Measurements on BaS3 (P-421m) find a band gap of 2.51 eV (nanostructure, diffuse reflectance). Calculations on BaS3 [Aea2] with HSE06 yield a computed energy gap of 2.2 eV.
With HSE03, we obtain for CaYRh$_{2}$ (1 1 0) [P4/mmm, #123] (7.1 Å film) a computed energy gap of 0.0 eV.
With HSE06, we obtain for TiIrAl$_{2}$ (1 0 0) [I$\bar{4}$m2, #119] (11.7 Å film) a computed energy gap of 0.0 eV.
With LDA (VWN), we obtain for CaPdIn$_{2}$ (0 0 1) [Cmcm, #63] (15.5 Å film) a computed energy gap of 0.0 eV.
With HSE06, we obtain for the (001) surface of Co8Cu [I4/mmm] (3.5 Å film) a computed energy gap of 0.0 eV.
With HSE06, we obtain for the (110) surface of RaF2 [Fm-3m] (6.7 Å film) a computed energy gap of 6.6 eV.
In experiments on bulk ZnSe (zincblende, F-43m), the band gap is 2.67 eV. Calculations on zinc monoselenide (0 1 0) [Pmmn, #59] (12.3 Å film) with HSE12s yield a computed energy gap of 2.8 eV.
Calculations on the (110) surface of Cr5Rh [P4/mmm] (8.0 Å film) with r2SCAN (remark: doubtful) yield a computed energy gap of 0.0 eV.
Calculations on cobalt phosphoselenide [P2$_{1}$3, #198] with HSE06 yield a computed energy gap of 1.7 eV.
With HISS, we obtain for the (110) surface of NbRh8 [I4/mmm] (11.4 Å film) a computed energy gap of 0.0 eV.
Calculations on Ba$_{2}$Mn$_{3}$As$_{2}$O$_{2}$ (1 0 0) [I4/mmm, #139] (3.9 Å film) with HSE03 (remark: not the ground state) yield a computed energy gap of 0.0 eV.
When bulk Te (trigonal, P3121) is measured, the band gap is 0.32 eV (quoted from earlier literature). With HSE06, we obtain for tellurium (0001) [P3$_{1}$21, #152] (6.0 Å film) a computed energy gap of 0.5 eV.